DFT results

crystal; symmetry; method; result; experiment
Mo1 Ru2 Zn1; P4/mmm; r²SCAN; "Mo 4d orbital occupancy per atom 5.0; Mo 4d-band center vs. EF (occupied states) -3.64 eV; Ru 4d orbital occupancy per atom 7.4; Ru 4d-band center vs. EF (occupied states) -2.85 eV; Zn 3d orbital occupancy per atom 10; Zn 3d-band center vs. EF (occupied states) -7.25 eV"; -
AlF3 (aluminum fluoride); Im-3; r²SCAN; "shear modulus G 70.7 GPa; E 148 GPa; transverse contraction ratio 0.05; theoretical density 3.16 g/cm³; incompressibility K 54.5 GPa; elastic anisotropy index Aᵁ 0.34"; AlF3 (R-3c): density 3.07 g/cm³ (288 to 298 K), bulk modulus 53.06 GPa (powder, 295 K, diamond-anvil X-ray diffraction)
TiAs2O7 (titanium pyroarsenate); P2_1/c; r²SCAN; B0 31 GPa; -
C22H18CuLu2N2O18; P-1; r2SCAN+rVV10; "O 2p orbital occupancy per atom 4.7; VBM-referenced center of mass of the occupied O 2p partial DOS -3.91 eV"; -
As1 Cu1 Ge1 Zr1; P4/nmm; r²SCAN; "imaginary part of the dielectric constant due to interband transitions at 0.5 eV 50; imaginary part of the dielectric constant due to interband transitions at 0.75 eV 42; imaginary part of the dielectric constant due to interband transitions at 1 eV 46; imaginary part of the dielectric constant due to interband transitions at 1.25 eV 30; imaginary part of the dielectric constant due to interband transitions at 1.5 eV 25; imaginary part of the dielectric constant due to interband transitions at 2 eV 26"; -
Rh3Pb2S2; R-3m; r²SCAN; "S 3p orbital occupancy per atom 4.4; S 3p-band center vs. EF (occupied states) -4.42 eV"; -
NaTlBa2Br6; R3; r2SCAN+rVV10; "computed minimum direct energy gap 4.37 eV; computed Eg (with SOC) 4.13 eV"; -
Au1 Zn11 Zr1; C2/m; r²SCAN; "elastic constant C11 162 GPa; elastic constant C12 76.9 GPa; elastic constant C13 83.9 GPa; elastic constant C22 181 GPa; elastic constant C23 83.3 GPa; elastic constant C33 176 GPa"; -
F6 Sr1 Ta1; R-3m; HSE06; computed minimum direct energy gap 2.39 eV; -
InHf4S8; R-3m; r2SCAN+rVV10; electronic density of states at the Fermi level N(EF) 0.31 per eV per atom; -
YGaSn2; P4/mmm; r²SCAN; "unscreened intraband plasma energy 6.30 eV; lowest principal unscreened plasma frequency 5.20 eV; lowest-energy plasmon 13.85 eV; −ε1/ε2 at 633 nm 0.70; solar absorptance of an opaque sample 25 %; visible transmittance T_vis at a film thickness of 10 nm 15 %"; -
O1 Se1 Zn2; I-42d; r2SCAN + SOC; "valence-band spin splitting Δv 28 meV; spin-splitting coefficient αVB 0.11 eV Å; conduction-band spin splitting 0.00 meV"; -
Au4 Ge1 Mg2 Zn1; R-3m; r²SCAN; electronic density of states at the Fermi level N(EF) 0.28 per eV per atom; -
Au1 Hf1 Ir1; I4mm; r²SCAN; "Hf 5d orbital occupancy per atom 3.0; Hf 5d-band center vs. EF (occupied states) -2.96 eV; Ir 5d orbital occupancy per atom 8.1; Ir 5d-band center vs. EF (occupied states) -2.42 eV; Au 5d orbital occupancy per atom 9.6; Au 5d-band center vs. EF (occupied states) -4.86 eV"; -
C6H8BrN; Pnma; r2SCAN+rVV10; "C 2p orbital occupancy per atom 2.8; VBM-referenced center of mass of the occupied C 2p partial DOS -5.03 eV; H 1s orbital occupancy per atom 0.7; VBM-referenced center of mass of the occupied H 1s partial DOS -5.70 eV; N 2p orbital occupancy per atom 3.3; VBM-referenced center of mass of the occupied N 2p partial DOS -6.69 eV"; -
Ba2 Hf1 La1 O6; C2/m; r²SCAN; "magnetisation μ0M 0.070 T; P(EF) -100 %"; -
KLiYF5 (KLYF); P2_1/c; HSE06; computed bandgap 9.44 eV; -
Cu1 O8 Pu2 Zn1; Cmmm; r2SCAN+U; ΔHf -2.10 eV per atom; -
Pd1 Zn15; P-6m2; r²SCAN; "plasma frequency 6.86 eV; Fermi velocity vF (rms) 12.3 ×10⁵ m/s; ρ0 × λ 13.4 ×10⁻¹⁶ Ω m²; ħω_p,min 6.82 eV; plasma frequency along the direction where it is highest 6.96 eV; ρλ along the most favorable axis 13.2 ×10⁻¹⁶ Ω m²"; -
Al1 Rh2; Cmcm; r²SCAN; "Rh 4d orbital occupancy per atom 8.3; Rh 4d-band center vs. EF (occupied states) -2.85 eV; Al 3p orbital occupancy per atom 2.0; Al 3p-band center vs. EF (occupied states) -4.26 eV"; -
Ga1 Zn4; C2/m; r²SCAN; "R at λ = 450 nm 79 %; R at λ = 550 nm 77 %; R at λ = 633 nm 77 %; R at λ = 650 nm 77 %"; -
Rb3NaIrO6; R-3c; r²SCAN; absolute local spin moment on Ir including SOC 0.27 μ_B; -
Cs2AuCl5; I4mm; r2SCAN+rVV10 shifted to the HSE06 gap; "refractive index at 589 nm (E ⊥ c) 3.82; refractive index along the c axis at 589 nm 2.65"; -
K3 O8 Pa1 V2; C2/m; r²SCAN; V/N 16.6 Å³ per atom; -
C1 Cr1 K3 O7 P1; P2_1/m; r2SCAN+U; computed bandgap 2.14 eV; -
Rh4 Ru1 Ta5; P4/mmm; r²SCAN; product of resistivity and electron mean free path along the least favourable axis 10.7 ×10⁻¹⁶ Ω m²; -
O7 Pa2 Pb1; R-3m; r2SCAN + SOC; bandgap (r2SCAN, SOC included) 1.11 eV; -
Pd1 Rh1 Si1; F-43m; r²SCAN; "imaginary part of the dielectric constant due to interband transitions at 3 eV 9.8; imaginary part of the dielectric constant due to interband transitions at 5 eV 7.3"; -
Hf1 Rh4 Sc2 Zn1; R-3m; r²SCAN; electronic density of states at the Fermi level N(EF) 0.23 per eV per atom; -
C1 Ca2 In1 Ir1; P4/mmm; r²SCAN; "Ir 5d orbital occupancy per atom 7.8; Ir 5d-band center vs. EF (occupied states) -2.91 eV; In 5s orbital occupancy per atom 1.6; In 5s-band center vs. EF (occupied states) -5.60 eV; In 5p orbital occupancy per atom 2.6; In 5p-band center vs. EF (occupied states) -1.81 eV"; -
LiCoAlF6; P42nm; r2SCAN+U shifted to the HSE06 gap; "refractive index at 589 nm (E ⊥ c) 1.44; refractive index along the c axis at 589 nm 1.46"; -
LaIr2SnSb; P4/nmm; r²SCAN; "R at λ = 450 nm 42 %; R at λ = 550 nm 42 %; R at λ = 633 nm 42 %; R at λ = 650 nm 43 %"; -